Relaxed structures from a DFT study of GaN (P63mc) with Pb on 6.25% of the Ga sites (2.7×10²¹ cm⁻³); periodic array of neutral dopants, at the undoped r2SCAN lattice

They can include metastable forms, forms that only their symmetry keeps from distorting, and reference structures, such as a clean host or a free molecule. Many lattices were held, and may come from another functional.

A doped cell (Ga15PbN16, net moment 0.6 μB), relaxed in r2SCAN on the undoped crystal's lattice:
{"group": "P3m1", "cell": {"a": 6.368, "c": 10.369}, "sites": [["Ga", "1a", 0, 0, 0.2517], ["Ga", "1a", 0, 0, 0.7492], ["Ga", "1b", "1/3", "2/3", 0.0025], ["Ga", "3d", 0.3302, 0.1651, 0.9992], ["Ga", "3d", 0.3349, 0.1675, 0.501], ["Ga", "3d", 0.5018, 0.0037, 0.757], ["Ga", "3d", 0.5037, 0.0073, 0.2424], ["N", "1a", 0, 0, 0.0647], ["N", "1a", 0, 0, 0.5603], ["N", "1b", "1/3", "2/3", 0.2755], ["N", "1b", "1/3", "2/3", 0.8128], ["N", "3d", 0.3288, 0.1644, 0.8139], ["N", "3d", 0.3351, 0.1676, 0.3121], ["N", "3d", 0.5023, 0.0047, 0.0564], ["N", "3d", 0.5151, 0.0302, 0.5726], ["Pb", "1b", "1/3", "2/3", 0.4924]]}
